Simulation summary

At the r²SCAN level, Cs13Fe2O5 (P2221) shows a magnetic moment per atom of 0.04 μB per atom.

At the GGA-PBE level, Co1 Cr1 F6 (R-3) shows a mass per unit volume of 3.74 g/cm3, a formation energy with respect to competing phases of -38 meV/atom, a cohesive energy of 4.25 eV atom⁻¹ and a density of states at the Fermi energy of 0.89 per eV per atom.

According to r²SCAN, F6 Gd1 In1 (P21/m) has a formation enthalpy of -3.58 eV atom⁻¹.

At the r²SCAN level, Cd3 Pd2 Y12 (I4/mmm) shows a largest atomic magnetic moment of 0.09 μB, a magnetization of 0.04 T, a spin polarization ratio at the Fermi energy (absolute value) of 12 % and an energetic preference for ferromagnetism over the lowest-lying alternative ordering of 8 meV per magnetic atom.

At the r²SCAN level, Al2 Ce1 Fe3 (Cmmm) shows a mass per unit volume of 6.12 g/cm3, a formation energy with respect to competing phases of 99 meV/atom, a cohesive energy of 4.38 eV atom⁻¹ and a density of states at the Fermi energy of 0.87 per eV per atom.

According to r2SCAN+rVV10, rock-salt EuSe has an average volume per atom of 28.1 Å3/atom. Measurements on it find a volume of 29.66 Å³/atom (diffraction).

At the GGA-PBE level, Cu1 K1 Se3 Zr1 (Cmcm) shows a formation enthalpy of -1.14 eV atom⁻¹.

At the HSE level, BiBeI4 (P422) shows a calculated minimum direct band gap of 1.33 eV and a calculated energy gap including spin-orbit interaction of 0.84 eV.